{"compound": "Y3Ru2Cd", "space_group": "P4/mmm", "method": "DFT (r2SCAN)", "resistivity times mean free path, ρλ (along c) [10⁻¹⁶ Ω m²]": 13.26}
{"compound": "Ti2Ta3VC4", "space_group": "C2", "method": "PET-OMat-S (machine-learned potential)", "transverse speed of sound in a polycrystal [km/s]": 3.390, "elastic Debye temperature [K]": 484.8}
{"compound": "MgHf3N4", "space_group": "Pm-3m", "method": "PET-MAD-S 1.6 (machine-learned potential)", "lowest optical phonon at the zone centre (negative if imaginary) [cm⁻¹]": 140.1}
{"compound": "AgTlSnClF5", "space_group": "P1", "method": "DFT (PBEsol)", "bulk modulus [GPa]": 15}
{"compound": "AgCuSb2S4", "space_group": "I-42m", "method": "mTASK", "density of states within about 0.2 eV of the Fermi level [states/eV per atom]": 0.230}
{"compound": "KNaCu2Se2", "space_group": "P-3m1", "method": "PET-OMat-S (machine-learned potential)", "bulk modulus [GPa]": 38}
{"compound": "CdSe", "space_group": "P4_2/mnm", "method": "PBEsol+D3(BJ)", "volume [Å³ per atom]": 28.5, "lab value": "CdSe (P63mc): volume 28.05 Å³/atom (diffraction)"}
{"compound": "PdCu2Sn2", "space_group": "P-6m2", "method": "hybrid DFT (HSE06)", "bulk modulus [GPa]": 101}
{"compound": "Ag3AuTeSe", "space_group": "R3", "system": "+1.6% biaxial strain in the (0001) plane", "method": "PET-MAD-S 1.6 (machine-learned potential)", "energy relative to the unstrained cell [meV/atom]": 2.577, "mean in-plane stress, positive in tension [GPa]": 1.062}
{"compound": "ZrGe", "space_group": "Cmcm", "method": "DFT (r2SCAN)", "density [g/cm³]": 7.247, "mean distance to the nearest neighbour [Å]": 2.684, "lattice constant a [Å]": 3.829, "lattice constant b [Å]": 10.14, "lattice constant c [Å]": 3.868, "shortest distance from Zr to another atom [Å]": 2.735}
{"compound": "Zr2MoSi6", "space_group": "C222", "method": "PBEsol+SOC", "density of states within about 0.2 eV of the Fermi level [states/eV per atom]": 0.260}
{"compound": "Ag2HfCl6", "space_group": "R-3", "method": "vdW-DF3-opt1", "energy of formation [eV per atom]": -1.39}
{"compound": "wolframite-type GaTaO4", "system": "uniaxial [100] strain of -1%", "method": "DFT (PBEsol)", "lowest optical phonon at the zone centre (negative if imaginary) [cm⁻¹]": 113.3, "mean electronic relative permittivity": 5.073, "long-wavelength refractive index (mean over directions)": 2.252}
{"compound": "CaIrPtSi2", "space_group": "I-4m2", "method": "DFT (PBEsol)", "elastic constant C33 [GPa]": 246.0, "elastic constant C44 [GPa]": 85.28, "Poisson's ratio (Hill average)": 0.261, "longitudinal speed of sound in a polycrystal [km/s]": 5.222, "transverse speed of sound in a polycrystal [km/s]": 2.969, "elastic Debye temperature [K]": 385.8}
{"compound": "Ir3In", "space_group": "Pm-3m", "method": "PET-MAD-S 1.6 (machine-learned potential)", "shear modulus (Hill average) [GPa]": 80.93, "Young's modulus (Hill average) [GPa]": 217.4, "elastic constant C11 [GPa]": 294.2, "elastic constant C12 [GPa]": 200.0, "elastic constant C44 [GPa]": 116.3, "Poisson's ratio (Hill average)": 0.343}
{"compound": "ordered Zr2Se0.5S0.5", "space_group": "C2/m", "method": "MS1", "density of states within about 0.4 eV of the Fermi level [states/eV per atom]": 0.548}